## CsCo$_2$O$_4$ (I4/mmm, #139)
r2SCAN+U results
volume: 15.9 Å3/atom

## KCu3S2 (C2/m)
an optimally tuned hybrid with spin-orbit coupling results
calculated band-gap energy: 1.78 eV
experiment: band gap 1.46 eV (powder, UV-vis absorption)

## Pd$_9$In (I4/mmm, #139)
GGA-PBE results
volume: 16.4 Å3/atom

## spinel ZnV$_2$O$_4$
r²SCAN results
volume: 10.4 Å3/atom
experiment: volume 10.62 Å³/atom (diffraction)

## BaAuAs (P6$_3$/mmc, #194)
HSEsol results
ΔH$_f$: -1.04 eV atom⁻¹

## CaAuPb (F$\bar{4}$3m, #216)
r²SCAN results
ΔH$_f$: -0.65 eV atom⁻¹

## CsTlBaCl$_4$ (I4/mmm, #139)
r²SCAN results
ΔH$_f$: -2.17 eV atom⁻¹

## vanadium oxyhydroxide (Pc, #7)
r2SCAN+U results
degree of spin polarisation of a current flowing in the best direction: 0.0 %
largest altermagnetic splitting between spin-up and spin-down bands: 0.00 eV
average altermagnetic spin splitting: 0.000 eV
energy by which the lowest altermagnetic ordering is favored over its best non-AM competitor: -34.6 meV per magnetic atom

## Ca$_2$MnSbO$_6$ (P2$_1$/c, #14)
r2SCAN+U+rVV10 results
maximum local moment m$_{max}$: 3.34 μ_B
magnetization: 0.00 T
min(E$_{non}$-FM) − E$_{FM}$: -2 meV per magnetic atom

## Os$_2$TaGa (Fm$\bar{3}$m, #225)
GGA-PBE results
ΔH$_f$: -0.29 eV atom⁻¹

## Tb$_2$Ir$_2$CuAl (C2/m, #12)
r²SCAN results
mass density: 12.49 g/cc
Fermi-level density of states: 0.431 per eV per atom

## MnRhBi$_3$ (Cmmm, #65)
r2SCAN+rVV10 results
ΔH$_f$: -0.17 eV atom⁻¹

## Gd2Co7-type La$_2$Co$_7$
r²SCAN results
ΔH$_f$: 0.06 eV atom⁻¹

## cesium hexabromoplatinate (Fm$\bar{3}$m, #225), without spin polarization
GGA-PBE results
mass density: 4.62 g/cc
cohesive energy per atom: 2.76 eV atom⁻¹

## AcPdSb (F$\bar{4}$3m, #216)
r²SCAN results
ΔH$_f$: -1.16 eV atom⁻¹

## iridarsenite (iridium diarsenide)
r²SCAN results
net magnetization: 0.00 μB per atom

## CsFeTiO4 (F-43m)
r²SCAN results
ΔH$_f$: -2.45 eV atom⁻¹

## AcIr$_2$ (Fd$\bar{3}$m, #227)
r²SCAN results
calculated band-gap energy: 0.00 eV

## CoAl$_3$O$_6$ (R3, #146)
r2SCAN+U results
ΔH$_f$: -2.83 eV atom⁻¹

## D023 MgAg$_3$
r²SCAN results
compression modulus: 89 GPa

## ferric oxide (C2/c, #15)
r2SCAN+U results
calculated band-gap energy: 2.37 eV
experiment: Fe2O3 (hematite, R-3c): band gap 2.2 eV (direct)

## NaLi$_5$O$_3$ (Imm2, #44)
r²SCAN results
mass density: 2.12 g/cc
cohesive energy per atom: 3.76 eV atom⁻¹

## ErS2 (I4/mcm)
r²SCAN results
remark: 4f levels left out
calculated band-gap energy: 0.00 eV

## yttrium metaborate (P1, #1)
r²SCAN results
volume: 8.4 Å3/atom

## Mn$_7$Ga (Im$\bar{3}$m, #229)
r²SCAN results
calculated band-gap energy: 0.00 eV

## La$_2$CuAuSe$_4$ (P2$_1$2$_1$2, #18)
r2SCAN+rVV10 results
ΔH$_f$: -1.51 eV atom⁻¹

## YNi3Be2 (P6/mmm)
r²SCAN results
net magnetization: 0.00 μB per atom

## BaScO$_2$F (P4/mmm, #123)
r²SCAN results
mass density: 5.37 g/cc
cohesive energy per atom: 6.24 eV atom⁻¹

## KCr$_2$Cl$_5$ (P4/mmm, #123)
GGA-PBE results
mass density: 2.01 g/cc
cohesive energy per atom: 3.27 eV atom⁻¹

## potassium plumbate (C2/m, #12)
r²SCAN results
calculated band-gap energy: 1.63 eV

## Rb$_2$KAlP$_2$ (Ibam, #72)
HSE results
calculated E$_g$^dir: 1.64 eV

## SrNi2As2 (I4/mmm)
r²SCAN results
volume: 18.2 Å3/atom